DFT results

Calculations on Ta2NbCo3Ge3 (space group Ima2, #46) with GGA-PBE yield a formation energy per atom of -0.4 eV per atom.
With MACE-MPA-0 (machine-learned potential), we obtain for LiAlHf2O6 (space group P4/mmm, #123) an average volume per atom of 13 Å³/atom.
With GGA-PBEsol, we obtain for Mn2PtNi (space group Cmmm, #65) a density of 11.33 g/cm3, a mean distance to the closest neighbouring atom of 2.606 angstrom, an a of 5.605 angstrom, a lattice parameter b of 6.728 angstrom, a c-axis length of 2.828 angstrom and an average distance from the Mn site to its 12 nearest neighbors of 2.676 angstrom.
Calculations on Cu2ZnSnO4 (space group P4mm) with r²SCAN+D3(BJ) yield an average volume per atom of 14 Å³/atom.
Calculations on HfWO4 (space group I-4m2, #119) with CHGNet 0.3.0 (machine-learned potential) (remark: doubtful: it relaxed to a cell whose proportions differ from the given one's by over 8%) yield a lowest optical phonon frequency at Γ (imaginary shown as negative) of 86.69 1/cm.
Calculations on Sr2ZrRuO6 (space group I4/m, #87) (under uniaxial strain of +3.6% in the [100] direction, other dimensions fixed) with GGA-PBEsol yield a net magnetic moment μ of 0.2 Bohr magnetons per atom.
With PET-OMat-S (machine-learned potential), we obtain for alpha-gallium nitride a Hill-averaged shear modulus GH of 116.6 GPa, a modulus of elasticity (Hill average) of 285.0 GPa, a C11 of 340.8 GPa, a C12 of 104.1 GPa, a C13 of 70.57 GPa and a C33 of 366.5 GPa. As measured, GaN (P63mc) has a shear modulus of 123 GPa (isotropic average of measured elastic constants), a Young's modulus of 295 GPa (nanoindentation), a C11 of 391 GPa (wurtzite), a C12 of 145 GPa (wurtzite), a C13 of 106 GPa (wurtzite) and a C33 of 398 GPa (wurtzite).
Calculations on K2BaGeO4 (space group I-4, #82) with GGA-PBEsol yield a formation energy per atom of -2.0 eV per atom.
With r²SCAN, we obtain for NaMg2BO3F2 (space group R32, #155) (under an applied pressure of 5 GPa) an average volume per atom of 11 Å³/atom.
With PET-OMat-S (machine-learned potential), we obtain for Ni2PtPd (space group I4/mmm, #139) an average volume per atom of 13 Å³/atom.
With PBE+D3(BJ), we obtain for a sheet of Bi2S3 a formation energy per atom of -0.4 eV per atom.
With AM05, we obtain for MnFeAl2Sn2 (space group P-4m2) a net magnetic moment μ of 0.3 Bohr magnetons per atom.
With PET-OMat-S (machine-learned potential), we obtain for CsB2C6 (space group Amm2, #38) an average volume per atom of 16 Å³/atom.
Calculations on ScBiO3 (space group R32) with LDA (remark: doubtful: it includes the strain energy of another functional's geometry) yield a formation energy per atom of -2.5 eV per atom.
With PET-OMat-S (machine-learned potential), we obtain for Y2MgP2Br2 (space group R3m, #160) a Hill-averaged shear modulus GH of 12.48 GPa, a modulus of elasticity (Hill average) of 33.35 GPa, a C11 of 66.29 GPa, a C12 of 35.70 GPa, a C13 of 19.93 GPa and a C33 of 39.09 GPa.
With rVV10, we obtain for α-germanium selenide ((100) in-plane biaxial strain of +1%) an average volume per atom of 25 Å³/atom. In experiments on unstrained GeSe (Pnma), the volume is 22.57 Å³/atom (diffraction).